First-principles data

## BaO₄RuSr in I4mm, +2% biaxial strain in the (001) plane, other dimensions held
DFT-PBEsol results
mean density of states in a window of roughly ±0.2 eV centred on EF: 0.614 states/eV per atom
E(ε) − E(0): 11.71 meV/atom
average in-plane stress (tensile positive): 6.413 GPa

## double perovskite BiCl₆Cs₂Cu in Fm3̄m
DFT-PBE results
calculated min. direct gap: 1.790 eV

## AlGa₅P₆ in P3m1, +0.5% biaxial strain in the (0001) plane
GFN1-xTB (tight binding) results
cell volume per atom: 22.5 Å^3/atom

## NaYS2 in R-3m
RPBE results
calculated E_gap: 2.47 eV
expt.: NaYS2 (R-3m): band gap 4.01 eV (doped, band edge in photoluminescence excitation)

## N₂TaV in P6̄, -2% biaxial strain in the (0001) plane
PET-OMAD-S (machine-learned potential) results
cell volume per atom: 10.0 Å^3/atom

## CdMg₂O₆W in Imm2
optB88-vdW results
remark: doubtful: it includes the strain energy of another functional's geometry
formation energy: -2.22 eV/atom

## B₂Cd₃Ni₂Ru₂ in P4/mmm
DFT-PBE results
maximum local spin moment: 0.000 μ_B

## LaLuRu₆Si₄ in P6/mmm, at 4.5 GPa
DFT (r2SCAN) results
cell parameter a: 5.526 angstrom
unit-cell edge length c: 7.189 angstrom
ρ_calc: 9.018 g/cm^3
average nearest-neighbour interatomic distance: 2.525 angstrom
minimum first-shell distance around Lu: 3.191 angstrom
d_max from Lu to its first coordination shell: 3.595 angstrom

## S₃SeSnW in P3m1
vdW-DF-C09 results
remark: doubtful: it includes the strain energy of another functional's geometry
formation energy: -0.58 eV/atom

## Li2O in Pn-3m
DFT-PBE results
calculated min. direct gap: 3.274 eV

## AgCaLiS₂ in I4̄m2
DFT-PBEsol results
remark: doubtful
directionally averaged hole effective mass (harmonic mean): 2.760 m0

## alpha-PbO2-type stannic oxide
DFT-PBEsol results
lowest optical phonon frequency at Γ (imaginary shown as negative): 135.4 cm⁻¹

## CdClCsI₂ in Pmmm
DFT-PBE results
formation energy: -1.18 eV/atom

## Ti6Ni16Ge7 in Fm-3m
DFT-PBE results
maximum local spin moment: 0.000 μ_B

## Pb2ZrHfO6 in Fm-3m
SevenNet-0 (machine-learned potential) results
cell volume per atom: 14.6 Å^3/atom

## zinc-blende mercuric selenide in F4̄3m, -1.2% biaxial strain in the (001) plane
PET-OMat-S (machine-learned potential) results
E(ε) − E(0): 1.032 meV/atom
average in-plane stress (tensile positive): -0.455 GPa